Calculated properties

- Sn5SSe2Te2 (R3m, rhombohedral): PET-OMAD-S (machine-learned potential) (remark: without LO-TO splitting) highest zone-center phonon 188 cm⁻¹
- Ba2Mg2SeS3 (Pmm2), +2% uniaxial strain along [001]: DD-r2SCANH calculated smallest direct gap 3.737 eV
- In5AlAs6 (P3m1, trigonal), under uniaxial strain of -0.75% in the [1-100] direction: r²SCAN volume 27.4 Å³ per atom
- CaZr2TeO8 (Cmmm, orthorhombic), (001)-plane biaxial strain: -3%: HSEsol calculated band gap 4.56 eV
- L12 Pt3Sn: SCAN volume 15.8 Å³ per atom; vs experiment: volume 16.00 Å³/atom (diffraction)
- Ca2AsP3N8 (P1, triclinic): BEEF-vdW volume 12.5 Å³ per atom
- PbCd3S2Te2 (P3m1): SCAN hole mass (harmonic mean over directions) 0.336 m_e
- isoferroplatinum (FePt3), under uniaxial strain of +1.5% in the [110] direction: mBEEF (remark: not the ground state) volume 14.2 Å³ per atom; vs experiment: unstrained FePt3 (Pm-3m): volume 14.42 Å³/atom (diffraction)